First-principles data

Compound; Space group; System; measured; Method; Remark; Result
TiNb₂WSe₈; No. 25; -; -; r²SCAN+rVV10; -; formation energy from the elements -0.93 eV per atom
FeSi; No. 14; -; FeSi (phase not stated): saturation moment per atom = 0.1 μB (5 K, disordered alloy, per Fe atom, magnetisation measurements); DFT (LDA); -; magnetic moment per atom 0.39 μ_B/atom
Zn₃PrBi₂; No. 164; under biaxial strain of +1.2% in the (0001) plane; -; DFT-r2SCAN; -; "electronic DOS in a window of about ±0.2 eV centered on the Fermi energy 0.841 states/eV per atom; spin polarisation near the Fermi level 67.08 %; maximum local spin moment 2.128 μ_B"
CaReF₆; No. 148; uniaxially strained by -2.4% along [0001]; -; DFT-PBEsol; doubtful: the cell may not be fully relaxed; "cell parameter a 5.839 Å; density ρ 4.030 g/cm3; average transverse strain 2.081 %"
scheelite LuNbO₄; -; -; -; HSE06+BSE; doubtful; "lowest direct exciton binding energy 0.813 eV; first bright exciton energy EX 5.074 eV; index of refraction n at a wavelength of 589 nm accounting for electron-hole attraction 2.221"
Ge₄Si₅C₃; No. 6; P = 8 GPa; -; GFN1-xTB (tight binding); -; cell volume per atom 16.1 Å3/atom
V₃Mo₅; No. 229; -; -; SevenNet-l3i5 (machine-learned potential); -; "Voigt–Reuss–Hill shear modulus 47.05 GPa; Young's modulus E in the Hill approximation 132.6 GPa; elastic constant C11 320.2 GPa; elastic constant C12 205.5 GPa; elastic constant C44 41.20 GPa; Poisson's ratio (Hill) 0.409"
Ag2Au6GaSb; C2; -; -; OFR2; doubtful: it includes the strain energy of another functional's geometry; formation energy from the elements -0.01 eV per atom
HfTiSe4; P-1; -; -; rVV10; -; electronic DOS in a window of about ±0.4 eV centered on the Fermi energy 0.301 states/eV per atom
MgBeSi2As4; I-4; -; -; MN15; -; theoretical minimum vertical band gap 2.972 eV
Fe₂P₂O₇; No. 12; uniaxial strain ∥ [010]: +1%, transverse dimensions constant; -; TPSS; -; magnetic moment per atom 0.73 μ_B/atom
C₂H₇N₃O₂; No. 2; -; volume = 7.98 Å³/atom (293 K, diffraction); HSE06+D3(BJ); -; cell volume per atom 7.8 Å3/atom